Computed values

Cr2Mn3Al (P4/mmm), +3% biaxial strain in the (001) plane | LDA | volume 11.2 Å³/atom
Fe-Co compound Fe2Co (No. 164), (0001)-plane biaxial strain: +1.5% | EAM (force field) | volume 11.7 Å³/atom
Al4BNP4 (No. 160) | PBEsol | volume 16.4 Å³/atom
BiRbSeTe (No. 160) | mBEEF | volume 36.0 Å³/atom
CoAl (R-3m) | PBEsol | volume 11.2 Å³/atom
Bi2OS2 (P4/nmm), +2% biaxial strain in the (001) plane | r²SCAN+D3(BJ) | volume 22.2 Å³/atom
rhombohedral ZnIn2S4 (R3m) | vdW-DF-cx | volume 22.8 Å³/atom [experiment: volume = 22.65 Å³/atom (diffraction)]
L21 MnPd2Sn | optPBE-vdW | volume 16.7 Å³/atom [experiment: volume = 16.25 Å³/atom (diffraction)]